Simulation summary

Calculations on YVO4 [P2/c] (on the lattice of InVO4) with HSE yield a theoretical minimum vertical band gap of 3.741 eV. Experiment gives unstrained YVO4 (I41/amd) an optical gap of 4.0 eV (approximate absorption edge).
Calculations on Cs2KZrOH5 [I4mm] (-1% uniaxial strain along [100]) with DD-RSH-CAM+SOC yield a theoretical minimum vertical band gap of 5.339 eV.
With HSE, we obtain for YScAlN3 [P3m1] (-0.8% uniaxial strain along [1-100]) a theoretical minimum vertical band gap of 2.632 eV.
With LDA (VWN), we obtain for tetragonal Sr2Ca2As2S [I4/mmm] a theoretical minimum vertical band gap of 0.656 eV.
Calculations on zinc-blende MgSe (-1.2% (001) biaxial strain) with HSE yield a theoretical minimum vertical band gap of 3.654 eV. Experiment gives unstrained MgSe (zinc blende, F-43m) a band gap of 4.05 eV (300 K).
Calculations on orthorhombic LaCuOS [Cmme] with PBEsol+U yield a theoretical minimum vertical band gap of 1.848 eV. Experiment gives LaCuOS (ZrCuSiAs type, P4/nmm) a band gap of 3.1 eV (direct).
Calculations on tetragonal SrCuSeF [P4/nmm] with HSE yield a theoretical minimum vertical band gap of 2.417 eV. In the lab, SrCuSeF (P4/nmm) shows a band gap of 2.8 eV (film, UV-vis-NIR optical transmission).
With mTASK, we obtain for HfZr2C3 [P3m1] (+1.6% biaxial strain in the (0001) plane, other dimensions held) a theoretical minimum vertical band gap of 1.087 eV.